With r2SCAN+U, we obtain for Ni3Li2O3F2 (space group I4/mmm) a magnetic moment per atom of 0.00 Bohr magnetons per atom.
Calculations on WCrCl6 (space group R3) with r2SCAN+U+rVV10 yield a volume per atom of 23.4 Å^3/atom.
Calculations on LiFe2CuAs2 (space group P4/nmm) with DFT-r2SCAN (remark: the magnetic order is undecided) yield a maximum local magnetic moment of 2.72 μB, a saturation magnetization of 0.70 T, a spin polarization ratio at the Fermi energy (absolute value) of 13 % and a ferromagnetic stabilization energy relative to the lowest competing magnetic order of 4 meV per magnetic atom.
With r2SCAN+U, we obtain for RhCrCaO4 (space group Imma) (remark: the magnetic order is undecided) a maximum local magnetic moment of 2.47 μB, a saturation magnetization of 0.42 T and a ferromagnetic stabilization energy relative to the lowest competing magnetic order of 0.0 meV per magnetic atom.
With DFT-r2SCAN, we obtain for SnLu3B (space group Pm-3m) a ΔH_f of -0.59 eV atom⁻¹.
Calculations on Pt2SrSi (space group Cmcm) with DFT-PBE yield a ΔH_f of -0.84 eV atom⁻¹.
With DFT-r2SCAN, we obtain for RhFe7 (space group Im-3m) a magnetic moment per atom of 2.51 Bohr magnetons per atom.
With r2SCAN+rVV10, we obtain for Al2PbO4 (space group Ama2) a magnetic moment per atom of 0.00 Bohr magnetons per atom.
Calculations on Sr2CuTaO6 (space group I4/m) with DFT-HSE06 yield a calculated minimum direct band gap of 1.31 eV.
Calculations on BiLiSe2 (space group I4_1/amd) with a Pourbaix diagram (r2SCAN, with tabulated energies of ions and oxides) yield a max. dissolved or volatilized atom fraction (O and H not counted, pH 7, E = −0.7 to 0.7 V) of 75 %, a Pilling–Bedworth ratio for the O-containing solids formed at the material's least stable point from −0.7 to 0.7 V at pH 7 of 0.0 and a max. ΔG_pbx (pH 7, −0.7 to 0.7 V) of 0.77 eV atom⁻¹.
With DFT-r2SCAN, we obtain for AgCuSe2O6 (space group P2_1/m) a magnetic moment per atom of 0.00 Bohr magnetons per atom.
With r2SCAN+U+rVV10, we obtain for CoCa4O5 (space group R-3m) a density ρ of 3.91 g cm⁻³ and a decomposition energy ΔE_d (compound minus competing phases) of 29 meV per atom.
With DFT-r2SCAN, we obtain for LiSiBO4 (space group R3) an ε_∞ (r2SCAN) of 2.64.
Calculations on TiIn2Br6 (space group Fm-3m) with HSEsol yield a calculated minimum direct band gap of 2.34 eV, a density ρ of 4.79 g cm⁻³ and a decomposition energy ΔE_d (compound minus competing phases) of 55 meV per atom.
With DFT-r2SCAN, we obtain for CuCsI3 (space group I4/mmm) a magnetic moment per atom of 0.00 Bohr magnetons per atom.
With rev-vdW-DF2, we obtain for As2SeS (space group P1) a density ρ of 4.51 g cm⁻³.